## Hf1 O6 Sr2 Ti1 in #25, -1% strain applied along the [010] axis
DFT-PBEsol results
remark: doubtful
hole conductivity effective mass (directional harmonic mean): 1.293 m0

## Hf3 S2 Se3 Te1 in #156, biaxially strained by -1.2% in the (0001) plane
PBE+D3(BJ) results
N(E) within ~0.2 eV of E_F: 0.179 states/eV per atom
strain-induced change in total energy: 3.161 meV/atom
mean in-plane normal stress in the tension-positive convention: -1.781 GPa

## Ca1 Ni2 O4 in #88, (001) biaxial strain, ε_∥ = +3.6%, ε_⊥ = 0
DFT-PBEsol results
magnetic moment per atom: 0.3 μB/atom

## cuprite-type Ag2O in #224
PBE+D3 results
remark: doubtful
cell volume per atom: 18 A^3/atom
experiment: volume = 17.98 Å³/atom (diffraction)

## Ga1 Ge1 O7 Sc1 Si1 in #1, biaxially strained by -3% in the (001) plane
optB88-vdW results
electron band mass: 0.48 m0

## Hg1 I3 K1 in #221
WC results
N(E) within ~0.2 eV of E_F: 0.368 states/eV per atom

## Mg1 O2 Zn1 in #156, biaxially strained by +0.5% in the (0001) plane
rigid-ion Morse (force field) results
cell volume per atom: 12 A^3/atom

## Au1 Ga1 Sc1 in #186
DFT-PBEsol results
N(E) within ~0.2 eV of E_F: 0.590 states/eV per atom

## Hf3 N5 Nb2 in #166, external pressure of 12 GPa
PET-OMAD-S (machine-learned potential) results
cell volume per atom: 11 A^3/atom

## RuCo in C2/m
DFT-PBE results
unit-cell parameter a: 9.362 Å
lattice parameter b: 2.647 Å
cell parameter along the c axis: 4.464 Å
density: 10.85 g/cm^3
avg. NN distance r_NN: 2.536 Å
conventional unit-cell parameter β: 117.7 deg

## ReGe2 in I4/mmm
DFT-PBE results
enthalpy of formation: 0.3 eV/atom
experiment: ReGe2 (phase not stated): formation enthalpy = -8.37 kJ/mol, or -0.0289 eV/atom (vapor-tension measurements)

## cubic PbTiO3 in Pm-3m
DFT-r2SCAN results
remark: doubtful
electron band mass: 0.72 m0

## γ′-Fe4C, +3% axial strain along [111] at fixed cross-section
DFT-PBE results
magnetic moment per atom: 1.7 μB/atom

## In1 P4 Y3 in #221
DFT (LDA) results
cell volume per atom: 21 A^3/atom

## LuNbO4 in Cmmm, at 1.5 GPa
HSE06@PBE results
calculated min. direct gap: 4.436 eV

## Cd2 S1 Se1 in #186
DFT-PBEsol results
density: 5.265 g/cm^3
avg. NN distance r_NN: 2.554 Å
unit-cell parameter a: 4.215 Å
cell parameter along the c axis: 13.77 Å
mean distance d_avg of the 4 nearest atoms from the Cd site: 2.582 Å

## Hg1 S2 Zn1 in #115, +0.75% strain applied along the [100] axis
SevenNet-0 (machine-learned potential) results
strain-induced change in total energy: 0.226 meV/atom
uniaxial tensile stress (negative in compression): 0.409 GPa

## As1 Se3 Tl3 in #160, (10-10) biaxial strain, ε_∥ = +2%, ε_⊥ = 0
DFT-PBE results
remark: without LO-TO splitting
maximum zone-center phonon frequency (no LO-TO splitting): 230 1/cm

## NiAs-type CrSe
DFT-PBE results
remark: not the ground state
magnetic moment per atom: 1.9 μB/atom

## O9 S1 Te2 in #65, external pressure of 8 GPa
DFT-r2SCAN results
cell volume per atom: 12 A^3/atom

## YAgO3 in P63cm, at 8 GPa
DFT-PBE results
cell volume per atom: 13 A^3/atom

## O2 Pb1 Sn1 Sr6 in #225
SevenNet-0 (machine-learned potential) results
enthalpy of formation: -1.5 eV/atom

## Ga1 In3 P4 in #8
DFT-r2SCAN results
density: 4.601 g/cm^3
avg. NN distance r_NN: 2.458 Å
unit-cell parameter a: 13.58 Å
lattice parameter b: 4.089 Å
cell parameter along the c axis: 7.100 Å
conventional unit-cell parameter β: 99.91 deg

## C1 N1 Ti1 V1 in #123, -1% strain applied along the [001] axis
GFN1-xTB (tight binding) results
strain-induced change in total energy: 0.949 meV/atom
uniaxial tensile stress (negative in compression): -3.898 GPa